First-principles data

We ran EAM (force field) on Mo$_{2}$Ni$_{9}$Ti (R3m) (uniaxial strain ε = +1% along [0001]) and found that its atomic volume is 12 Å^3/atom.
We ran RPBE on CrN$_{3}$TiZr (P3m1) (remark: doubtful: it includes the strain energy of another functional's geometry) and found that its formation enthalpy is -1.1 eV atom⁻¹.
When rutile F$_{2}$Ni (P4$_{2}$/mnm) is calculated with PBEsol, the frequency of the lowest Γ-point optical mode (negative values denote imaginary frequencies) is 65.77 cm⁻¹.
When AgCNS (P63mc) is calculated with PBEsol, the formation enthalpy is 0.3 eV atom⁻¹. Measurements on AgCNS (C2/c) find a formation enthalpy of 21 kcal/mol.
We ran LDA on ordered TiGa$_{0.5}$Al$_{0.5}$ (Pmm2) and found that its density of states within about 0.4 eV of the Fermi energy is 0.787 states/eV per atom.
We ran PBEsol on BaS (P6$_{3}$/mmc) (initially wurtzite) and found that its energy difference ΔE vs. the rock salt (B1) structure is 129.0 meV atom⁻¹.
We ran PET-OMat-S (machine-learned potential) on Pb4SeSTe2 (P4/mmm) and found that its atomic volume is 32 Å^3/atom.
We ran LDA on Al$_{3}$Ga$_{2}$PSb$_{4}$ (R3m) (biaxial ε$_{∥}$ = -1%, (0001) plane) and found that its atomic volume is 26 Å^3/atom.
We ran r2SCAN on K$_{6}$Se$_{4}$Zn (P6$_{3}$mc) (biaxial ε$_{∥}$ = +0.75%, (0001) plane) and found that its lattice constant a is 10.27 Å, its length of lattice vector c is 7.841 Å, its density is 2.857 g cm⁻³, its average nearest-neighbor distance is 2.947 Å, its shortest center-to-vertex distance in the Se coordination polyhedron is 2.531 Å and its maximum distance from Se to its first-shell neighbors is 2.543 Å.
We ran MACE-MPA-0 (machine-learned potential) on FeNi (R$\bar{3}$m) (uniaxial strain ε = -1% along [0001]) and found that its atomic volume is 11 Å^3/atom. In the lab, unstrained FeNi (P4/mmm) shows a volume of 11.49 Å³/atom (diffraction).
We ran PET-MAD-S 1.6 (machine-learned potential) on Bi$_{3}$Sr$_{4}$ (I$\bar{4}$3d) (uniaxial strain ε = -1.2% along [111]) and found that its atomic volume is 37 Å^3/atom. Measurements on unstrained Bi3Sr4 (I-43d) find a volume of 36.81 Å³/atom (diffraction).
We ran HSEsol on O$_{7}$Ti$_{2}$Yb$_{2}$ (Fd$\bar{3}$m) (biaxial ε$_{∥}$ = +3%, (001) plane) (remark: 4f levels left out) and found that its calculated energy gap is 3.8 eV.
When ordered MgS$_{0.5}$Te$_{0.5}$ (R3m) is calculated with PBE, the incompressibility is 42 GPa.
We ran WC on Au$_{2}$CuIS$_{3}$Te (Cm) (remark: doubtful) and found that its directionally averaged hole effective mass (harmonic mean) is 1.328 mₑ.
When Ga4P2SbAs (Cm) (+2.4% biaxial strain in the (001) plane, other dimensions held) is calculated with GFN1-xTB (tight binding), the strain-induced change in total energy is 11.83 meV atom⁻¹ and the mean in-plane stress σ$_{∥}$ (positive = tensile) is 3.078 GPa.
We ran PBE on MgCo5O6 (P3m1) (at 8 GPa) and found that its atomic volume is 11 Å^3/atom.
We ran PBE on CsCl-type AlPd (remark: doubtful) and found that its mean Fermi velocity ⟨v$_{F}$⟩ is 9.861 10⁵ m/s.
When GeSiSb2 (R3m) is calculated with LDA, the formation enthalpy is 0.3 eV atom⁻¹.
We ran GFN1-xTB (tight binding) on O$_{2}$Ti (P3$_{2}$21) (ε$_{biax}$ = +1.6% in the (0001) plane, all other strains zero) (remark: without LO-TO splitting) and found that its highest Γ-point phonon frequency is 805 cm⁻¹. Experiment gives unstrained O2Ti (rutile, P42/mnm) a highest zone-centre phonon of 24.78 THz (B2g mode, Raman scattering).
When Te$_{2}$W (Pnma) is calculated with LDA (remark: doubtful: it includes the strain energy of another functional's geometry), the E − E_2H is -36.08 meV atom⁻¹.
When Bi2Se (P-3m1) (+0.5% biaxial strain in the (0001) plane) is calculated with r2SCAN+D3(BJ), the atomic volume is 31 Å^3/atom.
We ran PET-OMAD-S (machine-learned potential) on BiSb (R3m) and found that its elastic stiffness coefficient c$_{44}$ is 27.17 GPa.
When CGeSn$_{2}$ (P3m1) is calculated with PBE, the formation enthalpy is 0.7 eV atom⁻¹.
When AlMoRu$_{2}$ (Fm$\bar{3}$m) is calculated with SevenNet-l3i5 (machine-learned potential), the incompressibility is 253 GPa.
We ran GW (G₀W₀@PBE) on ScN (P63/mmc) (+0.75% biaxial strain in the (0001) plane) and found that its calculated lowest direct bandgap is 2.138 eV. Measurements on unstrained ScN (rock-salt, Fm-3m) find a smallest direct gap of 2.1 eV.
When ordered InSe$_{0.75}$S$_{0.25}$ (P3m1) is calculated with PBE+D3(BJ), the incompressibility is 29 GPa.
We ran LDA on ordered Ta$_{0.5}$Nb$_{0.5}$P (Imm2) (biaxial ε$_{∥}$ = -0.5%, (010) plane) (remark: without LO-TO splitting) and found that its highest Γ-point phonon frequency is 408 cm⁻¹.
We ran PBE on SrCaCo2O4 (I4/mmm) (+1.5% biaxial strain in the (110) plane) and found that its net magnetic moment μ is 0.5 μ_B/atom.
We ran PBEsol on O$_{6}$Pb$_{2}$SnZr (P4mm) (biaxial ε$_{∥}$ = -0.5%, (110) plane) and found that its atomic volume is 14 Å^3/atom.
We ran PBEsol on TiNb7N8 (Pmmm) and found that its atomic volume is 10 Å^3/atom.
We ran PET-MAD-S 1.6 (machine-learned potential) on AlBiC$_{2}$Ti$_{4}$ (P$\bar{6}$m2) and found that its elastic stiffness coefficient c$_{44}$ is 57.74 GPa, its Poisson's ratio (Voigt–Reuss–Hill average) is 0.247, its isotropic aggregate V$_{P}$ is 6.028 km s⁻¹, its transverse elastic wave velocity in the polycrystal is 3.495 km s⁻¹ and its elastic Debye temperature θ$_{D}$ is 468.6 K.
We ran PBEsol on Ba2SrTi3O9 (Pm) (+2.4% biaxial strain in the (001) plane, other dimensions held) and found that its strain-induced change in total energy is 12.85 meV atom⁻¹ and its mean in-plane stress σ$_{∥}$ (positive = tensile) is 6.741 GPa.